Calculated properties

Q: What does DFT-LDA give for tetragonal Cs₂TeO₄ (space group I4/mmm) (remark: doubtful: it relaxed to a cell whose proportions differ from the given one's by over 8%)?
A: The volume is 17.1 Å³ per atom.

Q: What does DFT (PBEsol) give for trigonal HgZnSeTe (space group P3m1)?
A: The volume is 28.2 Å³ per atom.

Task: estimate the r2SCAN meta-GGA result for NbCoSn (space group F-43m).
Answer: volume 17.4 Å³ per atom
In experiments on it, the volume is 17.57 Å³/atom (diffraction).

Q: What does DFT (PBEsol) give for cubic Ca-Zn-In compound CaZn₂In (space group Fm-3m)?
A: The volume is 19.7 Å³ per atom.

Q: What does DFT (PBEsol) give for monoclinic Cu₂HgSiSTe₃ (space group Cm)?
A: The volume is 25.0 Å³ per atom.

Q: What does PET-OMAD-S (machine-learned potential) give for trigonal CsTiO₆Cl (space group P312) ((0001) biaxial strain, ε = +2.4%)?
A: The volume is 15.7 Å³ per atom.

Q: What does HSE06 hybrid DFT give for triclinic Zr₃CuAu₂Ga₃Sn₃ (space group P-1)?
A: The volume is 18.8 Å³ per atom.

Q: What does HISS give for orthorhombic Ga₂BSb₃ (space group Imm2)?
A: The volume is 24.3 Å³ per atom.